DFT results

InMg2O6V [R3] | GGA-PBEsol | average volume per atom: 10.6 Å³/atom
Cu2Ir4TiZr [P4/mmm], at 6 GPa | r²SCAN | average volume per atom: 14.1 Å³/atom
Au3Ge [I4/mcm], at 9 GPa | GGA-PBEsol | average volume per atom: 16.4 Å³/atom
N4Rb2TiW [I-4] | r²SCAN | average volume per atom: 18.6 Å³/atom
Ba5Mg [P-62m] | HISS | average volume per atom: 58.3 Å³/atom
orthorhombic CKNS | GGA-PBEsol | average volume per atom: 20.5 Å³/atom [measured: volume 20.93 Å³/atom (diffraction)]
CuTa [R-3m] | GGA-PBEsol | average volume per atom: 15.1 Å³/atom
CH7F5N6O2S [P-1], at 1 GPa | rVV10 | average volume per atom: 9.2 Å³/atom [measured: CH7F5N6O2S (P-1) at ambient pressure: volume 10.11 Å³/atom (293 K, diffraction)]
Ti5MoRh4 [P4/mmm] | MACE-MPA-0 (machine-learned potential) | average volume per atom: 15.2 Å³/atom
CrMo8 [I4/mmm], +2% biaxial strain in the (001) plane | r²SCAN | average volume per atom: 15.6 Å³/atom
AuNiS2 [C2/c] | MACE-MPA-0 (machine-learned potential) | average volume per atom: 17.6 Å³/atom
CuAlSTe [P1] | MACE-MPA-0 (machine-learned potential) | average volume per atom: 23.3 Å³/atom